Computed values

crystal  symmetry  system  measured  method  result
CaGe2PdPt  I-4m2, #119  -  -  DFT-HSE06  energy of formation -0.8 eV per atom
Al2Co4NiPt  Cmmm, #65  -  -  PBEsol+SOC  density of states within about 0.2 eV of the Fermi level 1.099 states/eV per atom; largest spin moment on one atom 1.230 μB; largest orbital moment on one atom, in size 0.061 μB
SnTa8  I4/mmm, #139  -  -  DFT-PBEsol  lowest optical phonon at the zone centre (negative if imaginary) 59.47 cm⁻¹
Nb2Se3  P21/m  +3.6% biaxial strain in the (100) plane  -  PBEsol+D3(BJ)-ATM  density of states within about 0.2 eV of the Fermi level 0.510 states/eV per atom; energy relative to the unstrained cell 25.33 meV/atom; mean in-plane stress, positive in tension 5.497 GPa
C28H18N2O2  P21/c, #14  under 1.5 GPa  C28H18N2O2 (P21/c): a = 21.28, b = 7.011, c = 6.54 Å (single crystal, 271 K, single-crystal X-ray diffraction, on the paper's own axes)  r2SCAN+D3(BJ)  lattice constant a 20.95 Å; lattice constant b 6.503 Å; lattice constant c 6.217 Å; density 1.626 g/cm³; mean distance to the nearest neighbour 1.148 Å; shortest distance from H to its first shell of neighbours 1.012 Å
CSn  P-6m2, #187  -  -  DFT-PBEsol  energy of formation 1.6 eV per atom
Ag2CdSe2SnTe2  Fmm2, #42  -  -  DFT-PBEsol  volume 30 Å³ per atom
Hf3NbO8  P-4m2, #115  (001) biaxial strain, ε = -2.25%  -  rev-vdW-DF2  volume 11 Å³ per atom